Calculated properties

| Crystal | Space group | Case | Method | Remark | Result | expt. |
|---|---|---|---|---|---|---|
| Bi3Sb3Se4S2 | P3m1 | P = 1.5 GPa | r2SCAN+D3(BJ) | - | volume 27 Å³ per atom | - |
| SnSe | - | sheet | DFT (PBE) | - | calculated band gap 0.7 eV | - |
| Ga2AlP2Sb | Imm2 | -0.75% (001) biaxial strain | DFT (PBEsol) | - | electron effective mass 0.16 electron masses | - |
| Nb3W3C2N4 | Cm | +2.25% (001) biaxial strain | DFT (r2SCAN) | - | longest distance from N to its first shell of neighbours 2.300 Å; strain normal to the (001) plane -1.359 % | - |
| HfSnSO | P3m1 | - | SCAN | - | density of states within about 0.2 eV of the Fermi level 0.709 states/eV per atom; mean Fermi velocity 3.549 10⁵ m/s | - |
| NiAgCu2 | P2 | ε_biax = +4.5% in the (001) plane, all other strains zero | SevenNet-0 (machine-learned potential) | - | energy relative to the unstrained cell 40.37 meV/atom; mean in-plane stress, positive in tension 9.567 GPa | - |
| Ti3Mn3InSb | Amm2 | +2.4% (001) biaxial strain | DFT (r2SCAN) | doubtful | density of states within about 0.2 eV of the Fermi level 0.677 states/eV per atom; spin polarisation near the Fermi level -9.21 %; largest spin moment on one atom 3.432 μB | - |
| TaNbCN | Pm | -1% (001) biaxial strain | SevenNet-l3i5 (machine-learned potential) | - | volume 11 Å³ per atom | - |
| GeSb2Te4 | R3m | - | hybrid DFT (HSE06) | doubtful: the step to a band edge, which was taken from another method's bands, may not hold here | calculated smallest direct gap 0.324 eV | - |
| HfN | P6_3/mmc | - | CHGNet 0.3.0 (machine-learned potential) | - | volume 12 Å³ per atom | HfN (Fm-3m): volume 11.53 Å³/atom (diffraction) |
| Pb2ZrSnO6 | R3m | P = 7.5 GPa | PET-OMAD-S (machine-learned potential) | - | volume 13 Å³ per atom | - |
| GdCo3B2 | P6/mmm | +1.5% uniaxial strain along [0001] | DFT (PBEsol) | doubtful | energy relative to the unstrained cell 1.758 meV/atom | - |
| BAlAsN | P3m1 | - | DFT-LDA | - | elastic constant C13 49.83 GPa; elastic constant C33 358.6 GPa; elastic constant C44 73.05 GPa; Poisson's ratio (Hill average) 0.217; longitudinal speed of sound in a polycrystal 8.287 km/s; transverse speed of sound in a polycrystal 4.981 km/s | - |
| GeSi3C | Cm | ε_biax = +3% in the (001) plane, all other strains zero | PET-OMat-S (machine-learned potential) | - | energy relative to the unstrained cell 21.92 meV/atom; mean in-plane stress, positive in tension 6.632 GPa | - |
| CuHg3S4 | Pmm2 | +2% biaxial strain in the (010) plane | DFT (PBEsol) | - | lattice constant a 4.057 Å; lattice constant b 7.910 Å; lattice constant c 5.807 Å; density 7.071 g/cm³; mean distance to the nearest neighbour 2.408 Å; shortest distance from S to its first shell of neighbours 2.267 Å | - |
| PtS | - | sheet | DFT (r2SCAN) | - | mean distance to the nearest neighbour 2.317 Å; height between the outermost atoms 3.742 Å; lattice constant a 3.612 Å; mean distance from the S site to its 3 nearest neighbours 2.317 Å | - |
| Ni2OSI2 | Pmm2 | shear strain of +1.2% between the [010] and [001] directions | DFT-LDA | doubtful: it relaxed to a cell whose proportions differ from the given one's by over 8% | energy relative to the unstrained cell 0.041 meV/atom; shear stress 0.060 GPa | - |
| Ge7Se6Te | C2/m | - | DFT (PBEsol) | - | volume 22 Å³ per atom | - |
| Ti3S5Se | P3m1 | - | hybrid DFT (HSE06) | - | calculated band gap 0.0 eV | - |
| PrCr2GaC | Cmcm | - | DFT (PBE) | - | lattice constant a 3.806 Å; lattice constant b 10.59 Å; lattice constant c 7.688 Å | - |
| Co4N | Pm-3m | fixed Mn4N cell | WC | - | magnetic moment 1.2 μB per atom | - |
| ZnMnSeTe | R-3m | spins ferromagnetic | DFT-LDA | - | magnetic moment 0.8 μB per atom | - |
| CaGa2P2 | P6_3/mmc | +2.4% (0001) biaxial strain | PBE+D3 | - | lowest optical phonon at the zone centre (negative if imaginary) 55.55 cm⁻¹ | - |
| BaSr2Nb3O9 | P4/mmm | - | DFT (PBE) | - | formation energy -2.9 eV per atom | - |